Simulation summary

When zinc-blende AlP [F-43m] is calculated with DFT-PBEsol, the average volume per atom is 20.5 A^3/atom.

We ran DFT-PBE on triclinic ordered Hf0.5Zr0.25Ti0.25O2 [P1] and found that its average volume per atom is 11.5 A^3/atom.

When cubic ordered Al0.25Ga0.75 [Pm-3m] is calculated with DFT-PBE, the average volume per atom is 18.3 A^3/atom.

When PdPt3Se4S4 [P-1] is calculated with DFT-PBEsol, the average volume per atom is 21.3 A^3/atom.

When AgPd3 [Pm-3m] is calculated with DFT (LDA), the average volume per atom is 14.6 A^3/atom.

When trigonal HfTa2O6 [P-3m1] is calculated with DFT-PBE, the average volume per atom is 10.5 A^3/atom.

When FeCoNi [P2/m] is calculated with SevenNet-l3i5 (machine-learned potential), the average volume per atom is 11.3 A^3/atom.

We ran DFT-PBEsol on cubic EuS [Fm-3m] and found that its average volume per atom is 23.3 A^3/atom. In experiments on it, the volume is 26.58 Å³/atom (diffraction).